Simulation summary

According to HSE06, Sr$_4$Bi$_2$O (I4/mmm) has a calculated VBM–CBM gap of 1.4 eV.
At the PBE level, Ba3YB3N6 (R-3m) shows a calculated density of 4.38 g cm⁻³, an energy above the lowest-energy combination of other phases of 205 meV/atom and a cohesive energy of 5.60 eV/atom.
According to r2SCAN, YZr$_3$N$_5$ (Cm) has a formation enthalpy of -1.8 eV/atom.
According to r2SCAN, a H interstitial defect (H$_{\mathrm{i}}$) in Ta$_4$VC$_5$ (I4/m) has a binding energy of a single interstitial H atom of -1.58 eV, a volume occupied by a single inserted H atom of 3.4 Å3 and a change in total magnetic moment of the cell on adding one H atom of 0.15 μ_B.
At the VASP (PBEsol) level, a GaP–InP alloy (45% InP) with magnesium and tellurium doping levels of 10^18.85 and 10^18.8 cm⁻³, respectively, grown at 1000 °C (anion share 0.5, hydrogen pressure 10^−1 bar) and post-annealed at 475 °C shows a log10 of the hole concentration in cm⁻³ of 17.88, a log10 of the solid solubility limit in atoms/cm³ of 19.51 and a dopant supersaturation of -0.170 eV.
According to vdW-DF-cx, YCBr (C2/m) has a calculated density of 4.73 g cm⁻³ and an electronic density of states at the Fermi level N(E$_F$) of 0.27 per eV per atom.
According to r2SCAN+rVV10, ScOBr (Pmmn) has a volume per atom of 20 Å³ per atom. When it is measured, the volume is 20.36 Å³/atom (293 K, diffraction).
According to r2SCAN, Ni$_4$GeP (P2$_1$/m) has a formation enthalpy of -0.4 eV/atom.
According to r2SCAN+rVV10, Li$_2$BaTiS$_4$ (I$\bar{4}$2m) has a magnetic moment per atom of 0.0 μ_B/atom.
At the r2SCAN level, Mg$_2$SiO$_4$ (Fd$\bar{3}$m) shows a volume per atom of 9 Å³ per atom. Measurements on Mg2SiO4 (Fd-3m) find a volume of 9.36 Å³/atom (diffraction).
According to RPBE, the (001) surface of Li3Ba4SiP2 (Pm) (remark: on the second side of (001), nearest to Li and Si) has a RPBE energy barrier for N$_2$ dissociation from the molecularly adsorbed state of 1.12 eV, a RPBE activation energy for N$_2$ dissociation from the gas phase of 0.85 eV, a RPBE dissociative adsorption energy of N$_2$ (adjacent fragments) of -0.29 eV and an E$_{TS}$ for N$_2$ dissociation in RPBE of 0.85 eV.
At the HSE (33% exact exchange) with charged-cell correction level, Ga$_2$O$_3$ with Mg impurities at 10^15 cm⁻³, grown at 1080 °C under conditions corresponding to 0.94 on a scale from anion-poor (0) to anion-rich (1) shows an acceptor ionization energy of 1.25 eV.
According to TASK, K$_2$MgCl$_4$ (I4/mmm) has a calculated smallest vertical gap minus fundamental gap at the TASK level of 0.25 eV.
According to r2SCAN, NaCl-type LuS has a calculated density of 8.92 g cm⁻³, an energy above the lowest-energy combination of other phases of -16 meV/atom, a cohesive energy of 5.71 eV/atom and an electronic density of states at the Fermi level N(E$_F$) of 0.41 per eV per atom.
At the r2SCAN level, NaTa(BO3)2 (R-3) shows a volume per atom of 11 Å³ per atom.
According to r2SCAN, K8(O2)(PO4)2 (C2/m) has an energy above the lowest-energy combination of other phases of 32 meV/atom.